Simulation summary

Zn8S3Se4Te (space group Pm), antimony dopant on a sulfur site (Sb_S) (site 1 of 3), 1 out of 6
functional: HSE
remark: doubtful: a missing or small moment may come from starting with too little spin, or none
calculated width of the largest electronic gap close to EF: 1.364 eV
net μ_spin per cell: 0.000 μB
maximum atom-resolved spin moment: 0.000 μB

Ca2Au2PSb (space group P3m1), Bi substituting for Sb, 1 in 9
functional: HSE
remark: doubtful
DOS within ~0.4 eV of EF: 0.134 states/eV per atom

LuVO4 (lutetium orthovanadate) (space group C2/c), iridium dopant on a lutetium site (Ir_Lu), 1 out of 4
functional: HSE
calculated width of the largest electronic gap close to EF: 2.686 eV
calculated HOMO-LUMO gap: 2.686 eV
lab value: undoped LuVO4 (I41/amd): band gap = 3.76 eV (optical absorption)

Zr5Sb3Se (space group P63/mcm), phosphorus dopant on an antimony site (P_Sb), 1 out of 12
functional: MS-PBEl
DOS within ~0.4 eV of EF: 0.575 states/eV per atom

WRh5 (space group Amm2)
functional: r²SCAN
a-axis lattice constant: 4.351 Å
unit-cell edge length b: 2.735 Å
lattice constant c: 14.13 Å

Ti9NbZn2 (space group P4/mmm)
functional: SG4
DOS within ~0.4 eV of EF: 1.347 states/eV per atom

PtBr2I2 (space group C2/m), tellurium dopant on a bromine site (Te_Br), 1 out of 10
functional: r²SCAN+rVV10
net μ_spin per cell: 1 μB
maximum atom-resolved spin moment: 0.494 μB

TaNb3Ru2 (space group Amm2)
functional: MACE-MPA-0 (machine-learned potential)
volume per atom: 16.6 Å³ per atom

Fe5Sn (space group C2/m), (010) face, thickness t = 8.2 Å
functional: GGA-PBEsol
E_vac − EF: 4.67 eV

BaCuAs (space group I41md), (100) face, thickness t = 6.6 Å
functional: r²SCAN
E_vac − EF: 3.19 eV

CaMg2Cu2 (space group C2/m), (001) face, thickness t = 10.0 Å
functional: HSE12s
calculated band-gap energy: 0.00 eV

CdHgSSe (space group Pm), Bi substituting for Cd (site 1 of 2), 1 in 8
functional: HSE
calculated width of the largest electronic gap close to EF: 0.874 eV
calculated HOMO-LUMO gap: 0.000 eV

ZrW2MoS8 (space group Cm), neutral lithium interstitial (Li_i), 24-atom supercell
functional: r²SCAN+D3(BJ)
remark: doubtful: the cells may differ in a second way, such as a distortion that only some of them made, so their differences needn't come from the stated change
DOS within ~0.4 eV of EF: 0.206 states/eV per atom

HgZn2Te3 (space group I-4m2), (100) face, thickness t = 8.8 Å
functional: HSE
mean NN distance: 2.649 Å
slab thickness between the outermost nuclei: 7.184 Å
minimum interatomic distance: 2.604 Å

InAl3PSb3 (space group Pmm2), neutral antimony vacancy (V_Sb) (site 2 of 3), 32-atom supercell
functional: r²SCAN
remark: doubtful: the cell, or its vacuum, may be too small for this result
avg. 1NN radial relaxation around the defect (+ outward, − inward): 0.092 Å
maximum host-atom displacement Δr_max: 0.774 Å

Cd2Zn3S5 (space group Cm), neutral sulfur vacancy (V_S) (site 2 of 5), 30-atom supercell, referenced to the pure elements
functional: SOGGA11
remark: doubtful: it includes the strain energy of another functional's geometry
energy of formation: 2.41 eV

B2 cobalt aluminide (space group Pm-3m), chromium dopant on a cobalt site (Cr_Co), 1 out of 16
functional: r²SCAN
remark: doubtful
DOS within ~0.4 eV of EF: 0.319 states/eV per atom
spin polarization near the Fermi level: 35.65 %
net μ_spin per cell: 5.898 μB
maximum atom-resolved spin moment: 2.872 μB

Zn2SnAs3 (space group Cc)
functional: DFT-LDA
DOS within ~0.4 eV of EF: 0.390 states/eV per atom

CsInBr2 (space group C2/c), (001) face, thickness t = 10.0 Å
functional: sX-LDA
valence band maximum below the vacuum level: 4.77 eV

Rb4K2AsBi (space group P3m1)
functional: GGA-PBEsol
formation energy per atom: -0.31 eV per atom

Hf5MoFe4 (space group P4/mmm), (110) face, thickness t = 6.6 Å
functional: HSE
E_vac − EF: 4.48 eV

ScPtIn2 (space group Cmcm)
functional: OFR2
DOS within ~0.2 eV of EF: 0.435 states/eV per atom

MgCd2STe2 (space group P3m1), (11-20) face, thickness t = 8.8 Å
functional: SG4
CBM depth below vacuum: 3.81 eV

KCdN3O6 (space group R3), magnesium dopant on a potassium site (Mg_K), 1 out of 4
functional: r²SCAN
net μ_spin per cell: 1 μB
maximum atom-resolved spin moment: 0.127 μB